Calculated properties

compound  space group  system  functional  remark  result  expt.
Cu2NbTi3  #123  -  OFR2  -  V/N 15 Å³/atom  -
PtS (platinum(II) sulfide)  #84  [100]–[001] shear strain: +1.5%  PBEsol  -  E_strain 0.518 meV/atom; tangential stress 0.657 GPa  -
GaPt4Y4  #12  -  SevenNet-0 (machine-learned potential)  -  E_form -1.2 eV atom⁻¹  -
InIr7  #225  -  r2SCAN  -  E_form 0.0 eV atom⁻¹  -
VCrPt14  Imm2  -  PBEsol  -  mean density of states in a window of roughly ±0.4 eV centred on EF 1.346 states/eV per atom; spin polarisation of the electronic states near the Fermi level 15.61 %; highest spin moment of any atom 2.886 Bohr magnetons  -
PbAgNi2  #123  -  EAM (force field)  doubtful: it relaxed to a cell whose proportions differ from the given one's by over 8%  VRH shear modulus G 24.41 GPa; isotropic Young's modulus in the Voigt–Reuss–Hill (VRH) scheme 67.95 GPa; frequency of the highest optical mode at Γ in the computed cell 174.8 1/cm; total energy with respect to the I4/mmm structure 1.24 meV/atom; νH 0.392; longitudinal wave velocity of the polycrystalline aggregate 3.646 km/s  -
UFe2Si2  I4/mmm  +2.25% biaxial strain in the (001) plane  SevenNet-l3i5 (machine-learned potential)  -  lowest zone-center optical phonon frequency (negative if imaginary) 92.96 1/cm  -
BiScBa2O6  #148  -  MACE-MPA-0 (machine-learned potential)  -  E_form -2.6 eV atom⁻¹  -
BaMgPb  P4/nmm  -  PET-OMat-S (machine-learned potential)  -  E_form -0.5 eV atom⁻¹  -
CrV3C4  #123  -  GFN1-xTB (tight binding)  -  VRH shear modulus G 115.1 GPa; isotropic Young's modulus in the Voigt–Reuss–Hill (VRH) scheme 299.5 GPa; stiffness matrix element C11 388.6 GPa; stiffness matrix element C12 233.0 GPa; stiffness matrix element C13 138.3 GPa; stiffness matrix element C33 468.8 GPa  -
ordered Zr0.5Ti0.5O2  #47  -2.4% [010] uniaxial strain  rSCAN  -  mh* (harmonic average over directions) 2.076 m_e  -
C14H24Si2  #12  -  r2SCAN+D3(BJ)  -  V/N 10 Å³/atom  volume 10.27 Å³/atom (173 K, diffraction)
CoCuCl3I  #1  -  optB88-vdW  -  net magnetic moment μ 0.7 Bohr magnetons per atom  -
D1a Ni4W  -  (110) plane strained biaxially by -1.5%  PET-OMAD-S (machine-learned potential)  -  E_strain 5.888 meV/atom; average of the two in-plane principal stresses (tension taken as positive) -5.662 GPa  -
Bi (bismuth)  #62  at 6 GPa  r2SCAN  -  calculated electronic band gap 0.0 eV  Bi (phase not stated): band gap 0.8 eV (monolayer, planar honeycomb bonded to SiC(0001), topologically nontrivial gap)
S (sulfur)  #15  at 6 GPa  HSE06+D3  -  calculated electronic band gap 2.0 eV  S (Fddd) at ambient pressure: band gap 2.65 eV (direct)
RhCoRu6Sc8  #65  +1.5% [010] uniaxial strain  PBEsol  -  V/N 16 Å³/atom  -
C5H4N2O3S2  #2  at 1 GPa  r2SCAN+rVV10  -  mh* (harmonic average over directions) 1.643 m_e  -
TaCs2Cl4I2  #139  -  PBEsol  -  calculated electronic band gap 0.0 eV  -
ZnSnO3 (zinc metastannate)  #38  -  SOGGA  doubtful  mh* (harmonic average over directions) 1.411 m_e  -
W2Nb5  #139  -  PET-OMat-S (machine-learned potential)  -  V/N 18 Å³/atom  -
ordered Sn0.25Ge0.75O2  #12  -  LDA  -  effective mass of electrons 0.23 m_e  -
CaV2O6 (calcium metavanadate)  #12  (001) plane strained biaxially by +2.4%  PBEsol  -  E_strain 3.568 meV/atom; average of the two in-plane principal stresses (tension taken as positive) 1.856 GPa  -
NbMoAl6  P4/mmm  -4.5% uniaxial strain along [001]  r2SCAN  -  a-axis length 3.848 angstrom; c lattice constant 8.064 angstrom; mass per unit volume 4.877 g/cc; ⟨dNN⟩ 2.721 angstrom; minimum first-shell coordination distance d_min of Mo 2.721 angstrom; longest Mo–neighbour distance in the first coordination sphere 2.761 angstrom  -
MoSrS4  #141  ε_biax = +4.5% in the (001) plane, all other strains zero  PBEsol  -  effective mass of electrons 0.61 m_e  -
SnGa3Zn4Sr2  #115  -  MN15-L  -  mean density of states in a window of roughly ±0.2 eV centred on EF 0.353 states/eV per atom  -
Al5P2AsSb2  #160  R3m site ordering, fraction of unlike pairs = 29%  HSE06  -  a-axis length 4.090 angstrom; c lattice constant 50.30 angstrom; mass per unit volume 3.522 g/cc; ⟨dNN⟩ 2.461 angstrom  -
L21 GaMnCo2  -  -2.4% [110] uniaxial strain  r2SCAN  -  mean density of states in a window of roughly ±0.2 eV centred on EF 0.567 states/eV per atom; mean magnitude of the group velocity on the Fermi surface 2.278 10⁵ m/s; spin polarisation of the electronic states near the Fermi level 32.22 %; highest spin moment of any atom 2.825 Bohr magnetons  unstrained GaMnCo2 (L21, Fm-3m): ordered moment 3 μB (for Mn)
CdAgCuGeSe2Te2  #1  +1% [010] uniaxial strain  r2SCAN  -  E_strain 0.258 meV/atom; uniaxial tensile stress (negative in compression) 0.318 GPa  -
InGaCdO4  R3m  -  PBEsol  -  E_form -1.6 eV atom⁻¹  -
L12 Pt3Fe  #221  ε_biax = +1.6% in the (001) plane, all other strains zero  PBEsol  not the ground state  mean density of states in a window of roughly ±0.2 eV centred on EF 1.197 states/eV per atom; mean magnitude of the group velocity on the Fermi surface 2.986 10⁵ m/s; spin polarisation of the electronic states near the Fermi level -42.41 %; highest spin moment of any atom 3.242 Bohr magnetons; E_strain 12.17 meV/atom; average of the two in-plane principal stresses (tension taken as positive) 8.269 GPa  unstrained Pt3Fe (Pm-3m): ordered moment 3.3 μB (for Fe)
TaZrMg2N4  #65  -  HSEsol+SOC  -  mean density of states in a window of roughly ±0.4 eV centred on EF 0.095 states/eV per atom  -